Q: What does r2SCAN+U+rVV10 give for Cu2VO3(PO4) [P-1]?
A: The mass density is 4.07 g/cm^3.

Q: What does DFT-r2SCAN give for the (11-20) surface of NaGeN [P63mc]?
A: The surface formation energy is 0.78 J/m2.

Task: estimate the DFT-HSE06 result for thortveitite-type Mg2As2O7 [C2/m].
Answer: calculated direct band gap 5.58 eV, mass density 3.96 g/cm^3 and energy relative to competing phases -4 meV per atom
Experiment gives it a density of 4.004 g/cm³ (thortveitite type, X-ray density).

Q: What does DFT-r2SCAN give for CoPt15Se16 [Fmmm, orthorhombic]?
A: The ΔH_f is -0.36 eV atom⁻¹.

Q: What does DFT-r2SCAN give for DyIr3B2 [P6/mmm]?
A: The modulus of rigidity (G) is 136 GPa and the modulus of elasticity in tension is 348 GPa.

Q: What does DFT-r2SCAN give for LaSnO [P4/nmm, tetragonal]?
A: The atomic volume is 23.5 Å³/atom.

Q: What does r2SCAN+U+rVV10 give for double perovskite La2NiTiO6?
A: The largest site-resolved magnetic moment is 1.69 μ_B, the saturation magnetization is 0.00 T and the energy gain of the FM state over the most stable alternative spin configuration is -6 meV per magnetic atom.
In experiments on La2NiTiO6 (P21/c), the ordered moment is 2.05 μB (for Ni, 1.5 K, neutron powder diffraction).

Q: What does RPBE give for the MnFeSi2 (100) surface [P2_1, monoclinic]?
A: The DFT-RPBE adsorption energy E_ads of O is -0.372 eV.

Q: What does DFT-r2SCAN give for AgAs2 [C2/c, monoclinic]?
A: The magnetic moment is 0.00 μ_B/atom.

Task: estimate the DFT-r2SCAN result for ZrPt2Si2 [I4/mmm, tetragonal].
Answer: calculated electronic band gap 0.00 eV

Q: What does r2SCAN+rVV10 give for the (11-26) surface of SrCu2Ga [R-3m]?
A: The surface formation energy is 1.13 J/m2.

Task: estimate the DFT-r2SCAN result for Ba6La2Al4O15 [Cc, monoclinic] (remark: without LO-TO splitting).
Answer: highest optical phonon frequency at Γ 813 cm-1

Q: What does DFT-r2SCAN give for the Y2Hf2N3 (01-18) surface [R-3m, rhombohedral]?
A: The work function Φ is 2.68 eV.

Task: estimate the DFT-r2SCAN result for Sm2Fe4Co13 [C2/m, monoclinic] (remark: 4f moments left out).
Answer: largest site-resolved magnetic moment 2.92 μ_B, saturation magnetization 1.51 T, magnitude of the spin polarisation of the Fermi-level density of states 57 % and energy gain of the FM state over the most stable alternative spin configuration 127 meV per magnetic atom

Q: What does QSGW with the vertex give for BaAgTeF [P4/nmm, tetragonal]?
A: The QP energy gap at the vertex-corrected QSGW level is 3.08 eV and the vertex-corrected QSGW direct band gap is 3.08 eV.

Q: What does r2SCAN+rVV10 give for the (100) surface of LiHgAsO4 [I-4]?
A: The E_vac − E_CBM (semilocal DFT) is 5.89 eV and the semi-local DFT ionization potential (IP) is 8.01 eV.